Computed values

According to DFT (PBEsol), Cu-site Fe (site 3 of 3) in Co4Ag5Cu3 (space group P3m1, no. 156) (16.7% Fe substitution) has a DOS within ~0.4 eV of EF of 0.752 states/eV per atom, a spin polarisation in the vicinity of the Fermi level of -55.79 %, a total spin magnetic moment of the cell of 15.97 Bohr magnetons and a maximum local spin moment of 2.629 Bohr magnetons.
According to DFT (PBEsol), the (100) surface of V4Al3 (space group I4/mmm) (7.8 Å film) has a DOS within ~0.2 eV of EF of 0.901 states/eV per atom.
According to r2SCAN+D3(BJ), a (1 0 1)-oriented CaMg5La4 surface (space group P4/mmm, no. 123) (15.4-Å-thick slab) has a WF of 3.0 eV.
At the PET-MAD-S 1.6 (machine-learned potential) level, CaCdC4N4S4 (space group C2) shows a G_VRH of 6.13 GPa, a polycrystalline Young's modulus (Hill) of 15.61 GPa, an ω_max(Γ) of the simulation cell of 1955 cm⁻¹, a ν_VRH of 0.274, an aggregate compressional wave velocity VP of 2.921 km s⁻¹ and a speed of sound (shear waves, polycrystal) of 1.631 km s⁻¹.
At the HISS+SOC level, a (1 0 0)-oriented barium thioaluminate surface (space group P4/nbm, no. 125) (7.7-Å-thick slab) (remark: doubtful: it includes the strain energy of another functional's geometry) shows a surface energy γ of 0.2 J/m^2.
At the r2SCAN meta-GGA level, a neutral Sr vacancy in SrPdIn (space group P31m, no. 157) (27-atom simulation cell) shows a DOS within ~0.4 eV of EF of 0.513 states/eV per atom.
At the r2SCAN meta-GGA level, a neutral In vacancy (site 3 of 3) in a sheet of In7GaSe8 (32-atom cell) (remark: doubtful) shows a WF of 5.9 eV.
At the r2SCAN meta-GGA level, Ti-site Au in titanium monosulfide (space group P6_3/mmc, no. 194) (1 out of 18) shows a DOS within ~0.4 eV of EF of 0.657 states/eV per atom.
At the PBEsol+DMFT level, a (10-10)-oriented ZrCoGa surface (space group P-62m, no. 189) (7.9-Å-thick slab) shows a maximum PM-phase persistent d-shell moment of 0.374 Bohr magnetons, a highest instantaneous on-site magnetic moment of the d electrons of 1.442 Bohr magnetons and a ratio of the quasiparticle effective mass to the band mass of 1.240.
At the DFT-LDA level, Ca2Zr3O8 (space group C2/m, no. 12) (remark: doubtful: it includes the strain energy of another functional's geometry) shows an E_form of -3.8 eV/atom.
According to r2SCAN+D3(BJ)-ATM, Cu-site Hg in a sheet of CuC4N2H4Cl2 (1 out of 4) has an E_vac − E_CBM of 4.8 eV.
At the HSE06 hybrid DFT level, the (010) surface of Sc2Mn2Ga2C (space group C2/m) (4.9 Å film) shows a DOS within ~0.2 eV of EF of 0.324 states/eV per atom, a spin polarisation in the vicinity of the Fermi level of 20.29 % and a maximum local spin moment of 3.577 Bohr magnetons.
According to r2SCAN meta-GGA, the (0001) surface of hcp Ca (space group P63/mmc) (9.6 Å film) has a surface energy γ of 0.5 J/m^2.
According to rev-vdW-DF2, Hf5Al2N3 (space group R-3m) has a DOS within ~0.4 eV of EF of 0.320 states/eV per atom.
According to DFT (PBEsol), neutral antisite Ni on the Te sublattice (5-fold site) in Ni6AlTe2 (space group Cm, no. 8) (pure-element reservoirs, 36-atom supercell) has an E_form of 3.1 eV.
At the rSCAN level, ordered Sn0.5Si3Ge1.5C2 (space group Cm, no. 8) shows a DOS within ~0.4 eV of EF of 0.132 states/eV per atom.
At the DFT-LDA level, a (1 0 0)-oriented orthorhombic calcium stannate surface (11.4-Å-thick slab) shows a theoretical band gap of 1.5 eV. When bulk CaSnO3 (Pnma) is measured, the band gap is 4.6 eV (powder, diffuse reflectance).
At the r2SCAN meta-GGA level, a (11-20)-oriented Zr3O surface (space group P6_322, no. 182) (8.4-Å-thick slab) shows a DOS within ~0.2 eV of EF of 1.022 states/eV per atom.
According to r2SCAN meta-GGA, the (100) surface of Sr2TiPtO6 (space group I4/m) (5.5 Å film) has an E_vac − E_CBM of 4.1 eV.
At the rVV10 level, ZrSHBr (space group R3m, no. 160) shows an E_form of -1.4 eV/atom.
At the HSE06 hybrid DFT level, CaY2ZrP4 (space group P2/m) shows a DOS within ~0.4 eV of EF of 0.097 states/eV per atom.
At the DFT-LDA level, ordered Sr0.5Ca1.5CuSb (space group P-4m2, no. 115) shows a V/N of 25 Å^3/atom.
According to DFT (PBEsol), a neutral Sc vacancy in ScPdNi4 (space group F-43m, no. 216) (24-atom simulation cell) has a DOS within ~0.4 eV of EF of 1.504 states/eV per atom.
At the DFT (PBEsol) level, a (0 0 1)-oriented TiNiAs surface (space group Pnma, no. 62) (10.6-Å-thick slab) shows a WF of 3.9 eV.